- Sc2Ru3Ni in R-3m, Mn-on-Sc substitution, 1 in 8: r2SCAN meta-GGA length of lattice vector a 5.071 Å, lattice parameter c 12.39 Å, average distance from the impurity site to the 16 nearest atoms 2.976 Å, per-atom volume change ΔV/V_0 -0.897 %
- ordered W0.75Mo0.25S1.25Te0.75 in P3m1, Nb-on-W substitution (site 1 of 3), 1 in 9: rVV10 substitution energy E_sub -1.07 eV
- RhAsTe (100) in Pca2_1, 9.2 Å film: GW (G0W0@r2SCAN) (remark: doubtful) calculated electronic band gap 0.57 eV
- La2I5 (001) in P2_1/m, 14.7 Å film: HSE06 hybrid DFT (remark: doubtful: this k-mesh is coarse for a metal) WF 3.97 eV
- Cu3Al3SiSe8 in P-4: r2SCAN meta-GGA density 4.624 g cm⁻³, mean nearest-neighbour distance 2.369 Å, length of lattice vector a 5.600 Å, lattice parameter c 10.67 Å, avg. distance from Al to its 4 NNs 2.402 Å
- Pd5Cu4 in I4/mmm: DFT (PBEsol) compression modulus 187 GPa
- TiMo2Al8 in Cm, Zr substituting for Ti, 1 in 5: r2SCAN meta-GGA density of states within about 0.4 eV of the Fermi energy 0.399 states/eV per atom
- InAl4P2As3 in I-4m2: r2SCAN meta-GGA length of lattice vector a 4.012 Å, lattice parameter c 28.45 Å
- Np2SO in P4/mmm: SevenNet-l3i5 (machine-learned potential) compression modulus 116 GPa
- Ti2MoAl3 in Cmmm: r2SCAN+SOC calculated electronic band gap 0.00 eV
- V10Ge7 in P-31m: MACE-MPA-0 (machine-learned potential) Hill shear modulus 76.61 GPa, E_VRH 197.1 GPa, elastic stiffness c11 273.7 GPa, elastic stiffness c12 117.4 GPa, elastic stiffness c13 83.33 GPa, elastic stiffness c33 270.8 GPa
- Cu8LiZn5 in C2/m: r2SCAN meta-GGA density 8.181 g cm⁻³, mean nearest-neighbour distance 2.558 Å, length of lattice vector a 4.424 Å, b lattice parameter 18.29 Å, lattice parameter c 4.420 Å, angle between the a and c axes of the conventional cell 107.0 °
- Y2HoCs3Se6 in C2/m: PET-OMat-S+D3(BJ) (machine-learned potential) V/N 31.6 Å³/atom
- LiSrBi in P4/nmm: MS0 V/N 29.2 Å³/atom
- red copper oxide (100) in Cmcm, 3.7 Å film: vdW-DF3-opt2 calculated minimum direct band gap 1.104 eV; vs measured: bulk Cu2O (cuprite, Pn-3m): band gap 2.17 eV
- CaB2N4H16 in C2/m, Cd-on-B substitution, 1 in 6: SCAN net μ_spin per cell 1 Bohr magnetons, highest spin moment of any atom 0.195 Bohr magnetons
- MoGeSi in P4/nmm: r2SCAN+SOC density of states within about 0.2 eV of the Fermi energy 0.120 states/eV per atom
- Co2Pd3Ni4 (110) in C2/m, 10.2 Å film: HSE12 (remark: doubtful: it includes the strain energy of another functional's geometry) γ_surf 1.32 J/m2
- FeNi2S4 in I41/amd, neutral S vacancy, 28-atom cell: r2SCAN meta-GGA (remark: doubtful) avg. 1NN radial relaxation around the defect (+ outward, − inward) -0.021 Å, maximum change in position of a host atom 0.129 Å
- YMnFeGe2, (100) film, about 8 Å thick, with Cr for the outermost Mn: PBEsol+DMFT largest screened d-shell local moment in the paramagnetic phase 3.617 Bohr magnetons, max. d-shell μ_inst 3.829 Bohr magnetons
- Sc2MnPd9 in P4/mmm, neutral O interstitial, 24-atom cell: r2SCAN meta-GGA maximum change in position of a host atom 0.134 Å
- YSc3In2N6 in P-3m1, neutral Sc on the In site, 36-atom cell: DFT (PBEsol) calculated width of the largest electronic gap close to E_F 0.800 eV, calculated energy of the lowest unoccupied state relative to the highest occupied state 0.800 eV
- Ta5W4Pt (110) in P4/mmm, 4.6 Å film: PET-OMat-S (machine-learned potential) γ_surf 2.51 J/m2
- C15 NbCr2, Sb-on-Nb substitution, 1 in 8: DFT (PBEsol) substitution energy E_sub 0.23 eV
- SnSi5C6 in R3, N substituting for C (site 2 of 4), 1 in 24: SCAN (remark: doubtful: it includes the strain energy of another functional's geometry) substitution energy E_sub 0.82 eV
- AgInPtO4 in Imma, Pb-on-In substitution, 1 in 4: HSE06 hybrid DFT calculated width of the largest electronic gap close to E_F 0.339 eV, calculated energy of the lowest unoccupied state relative to the highest occupied state 0.339 eV, highest spin moment of any atom 0.172 Bohr magnetons
- Mn2NiAl3 (110) in P4/mmm, 7.8 Å film: HSE06 hybrid DFT magnetization M 1.21 μB per atom
- ordered In0.25Ga0.75As0.375P0.125Sb0.5 in Fmm2: HSE06 hybrid DFT calculated electronic band gap 0.54 eV
- Mn3Sn in P6_3/mmc: PBEsol+DMFT largest screened d-shell local moment in the paramagnetic phase 2.017 Bohr magnetons, max. d-shell μ_inst 2.685 Bohr magnetons
- In2Al6AsSb7 in P3m1, Sn substituting for Sb (site 6 of 7), 1 in 28: DFT (PBEsol) (remark: doubtful: the moment doesn't fit the electron count, so bands are partly filled on this k-mesh) net μ_spin per cell 0.545 Bohr magnetons, highest spin moment of any atom 0.047 Bohr magnetons
- Y2BiTe (11-20) in R-3m, 4.4 Å film: SG4 WF 3.24 eV
- HfMoSi4 (110) in P4/mmm, 9.1 Å film: HSE06 hybrid DFT (remark: doubtful: it includes the strain energy of another functional's geometry) γ_surf 1.95 J/m2